DFT results

At the r²SCAN+rVV10 level, Ag4SiO4(111) (P4_2/n) with a Bi2O2Se(112) (I4/mmm) overlayer shows a work of separation of 1.03 J/m2, a shortest interatomic distance across the interface of 2.19 Å and an interface dipole potential step ΔV of -1.01 eV.
At the r²SCAN+rVV10 level, OsAs2(010) (Pnnm) with a Ti2GaN(0001) (P6_3/mmc) overlayer shows a shortest interatomic distance across the interface of 2.53 Å and an interface dipole potential step ΔV of 0.219 eV.
At the r²SCAN+rVV10 level, P63/mmc Cr2AlC(0001) on P-6m2 WN(0001) shows a work of separation of 7.72 J/m2, a shortest interatomic distance across the interface of 2.66 Å and a CPD of -0.596 eV.
According to r²SCAN+rVV10 with HSE06 band edges, Ag(111) (Fm-3m)/CdAs2O6(10-11) (P-31m), lattice match 3 (remark: this method failed a lab check: a barrier's change between two metals on one substrate) has an n-type Schottky barrier height of 0.511 eV and a p-type Schottky barrier height of 3.71 eV.
At the r²SCAN+rVV10 level, CdZnTe2(100) (P-4m2) [zincblende (110)] with a Ca2AsI(10-14) (R-3m) overlayer, lattice match 2 shows a work of separation of 0.586 J/m2, a shortest interatomic distance across the interface of 2.64 Å and an interface dipole potential step ΔV of -0.943 eV.
At the r²SCAN level, LaMnSi2 (space group Cmcm) shows a magnetic moment of 0.00 μ_B/atom. When it is measured, the net moment is 0.45 μB/atom (extrapolated to infinite field, at 4.2 K, by magnetic measurements, on a polycrystal).
According to r²SCAN+rVV10 with HSE06 band edges, Y5Si3(0001) (P6_3/mcm)/CdS(0001)A (P6_3mc) (remark: this method failed a lab check: a barrier's change between two metals on one substrate) has an n-type Schottky barrier height of -0.00746 eV and a p-type Schottky barrier height of 2.20 eV.
According to r²SCAN+rVV10 with HSE06 band edges, P-4m2 Ga2AsP(100) [zincblende (110)] on C2/c ZrMo2O8(001) has a valence band offset (Ga2AsP relative to ZrMo2O8) of 3.75 eV and a conduction band offset (Ga2AsP relative to ZrMo2O8) of 1.18 eV.
At the r²SCAN+rVV10 with HSE06 band edges level, In2Se3-oct/antimonene bilayer (remark: unreliable, as it has next to no gap) shows a conduction band offset (In2Se3-oct relative to antimonene) of -1.39 eV.
According to r²SCAN+rVV10, ZrO2(111) (Fm-3m) with a CoPt(001) (P4/mmm) overlayer, lattice match 2 (remark: this method failed a lab check: work of separation) has a work of separation of 1.62 J/m2.
According to HSE06 + SOC, GaAs0.5Sb0.5/In0.5Al0.0625Ga0.4375As on AlP0.375Sb0.625(001) has a conduction band offset (In0.5Al0.0625Ga0.4375As relative to GaAs0.5Sb0.5) of -0.392 eV, a valence band offset (GaAs0.5Sb0.5 relative to In0.5Al0.0625Ga0.4375As) of 0.394 eV, a computed energy gap of GaAs0.5Sb0.5 of 0.707 eV and a computed energy gap of In0.5Al0.0625Ga0.4375As of 0.710 eV.
At the r²SCAN+rVV10 with HSE06 band edges level, a HfO2(010) (Pbca)/ZnS(110) (F-43m) heterostructure shows a valence band offset (HfO2 relative to ZnS) of -2.26 eV and a conduction band offset (HfO2 relative to ZnS) of 0.348 eV.
According to r²SCAN+rVV10, InGa3N4(010) (Cm) [wurtzite (11-20)] with a Ta(110) (Im-3m) overlayer (remark: this method failed a lab check: work of separation) has a work of separation of 3.35 J/m2.
At the r²SCAN+rVV10 level, Cs2P3(111) (Fmmm) with a RuAs2(101) (Pnnm) overlayer shows a work of separation of 0.681 J/m2, a shortest interatomic distance across the interface of 2.41 Å and an interface dipole potential step ΔV of 2.80 eV.
At the r²SCAN+rVV10 level, HfS3(001) (P2_1/m) with a HfZrO4(001) (P-1) [baddeleyite (001)] overlayer shows a work of separation of 0.328 J/m2, a shortest interatomic distance across the interface of 2.93 Å and an interface dipole potential step ΔV of 0.497 eV.
At the r²SCAN+rVV10 level, Mo2N(001) (I4_1/amd) with an In(110) (I4/mmm) overlayer shows a work of separation of 2.13 J/m2, a shortest interatomic distance across the interface of 2.59 Å and a CPD of 0.342 eV.